{"formula": "LiMg2Cd3O8", "sg": "R3m, rhombohedral", "case": "same cell size and shape as LiMg2Mn3O8", "xc": "GGA-PBEsol", "mean nearest-neighbor separation [Å]": 1.855, "Cd-site bond length averaged over the 6 nearest neighbours [Å]": 2.085}
{"formula": "Ti2Cl3Br3", "case": "freestanding sheet, both in-plane lattice constants changed by +0.5%", "xc": "PBE+rVV10L", "remark": "doubtful", "ionization potential [eV]": 5.08}
{"formula": "diamond-cubic Ge", "sg": "Fd-3m", "measured": "shear modulus 54.8 GPa, Young's modulus 132 GPa, C11 128.9 GPa (single crystal, 300 K), C12 48.23 GPa (single crystal, 298 K), C44 67 GPa (diamond, single crystal)", "xc": "GGA-PBE", "DOS within ~0.2 eV of EF [states/eV per atom]": 0.028, "GH [GPa]": 44.02, "E_VRH [GPa]": 106.1, "elastic stiffness c11 [GPa]": 104.1, "elastic stiffness c12 [GPa]": 37.87, "elastic stiffness c44 [GPa]": 53.28}
{"formula": "33R-SiC", "sg": "R3m", "measured": "SiC (6H, P63mc): hole mass 1 m_e (p-type, Hall measurements)", "xc": "GFN1-xTB (tight binding)", "orientationally averaged effective hole mass (harmonic average) [m_0]": 0.933}
{"formula": "ZrVS4", "sg": "Pc, monoclinic", "case": "antiferromagnetic order between adjacent (001) planes", "xc": "GGA-PBEsol", "net magnetization [μB per atom]": 0.00}
{"formula": "sulfur (S)", "sg": "R-3m, rhombohedral", "measured": "S (Fddd): volume 25.52 Å³/atom (diffraction)", "xc": "LDA", "V/N [Å³/atom]": 16.2}
{"formula": "lutetium niobate (LuNbO4)", "sg": "P2_1, monoclinic", "xc": "GGA-PBE", "remark": "doubtful", "orientationally averaged effective hole mass (harmonic average) [m_0]": 1.910}
{"formula": "TiSi3C4", "sg": "P3m1, trigonal", "xc": "GFN1-xTB (tight binding)", "orientationally averaged effective hole mass (harmonic average) [m_0]": 1.326, "GH [GPa]": 88.89, "E_VRH [GPa]": 230.5, "elastic stiffness c11 [GPa]": 355.8, "elastic stiffness c12 [GPa]": 132.0}
{"formula": "B2PN", "case": "sheet, +0.8% uniaxial strain along a shortest lattice vector", "xc": "GFN1-xTB (tight binding)", "orientationally averaged effective hole mass (harmonic average) [m_0]": 0.331, "E(ε) − E(0) [meV per atom]": 1.067, "uniaxial stress (tension positive) [N/m]": 1.212}
{"formula": "Li2Eu", "sg": "Fd-3m, cubic", "xc": "GGA-PBEsol", "ΔHf [eV/atom]": 0.02}
{"formula": "PdCuSn2", "sg": "P-3m1, trigonal", "xc": "SevenNet-0 (machine-learned potential)", "ΔHf [eV/atom]": -0.29}
{"formula": "Al4PAs3", "sg": "P-43m, cubic", "xc": "LDA", "orientationally averaged effective hole mass (harmonic average) [m_0]": 0.250}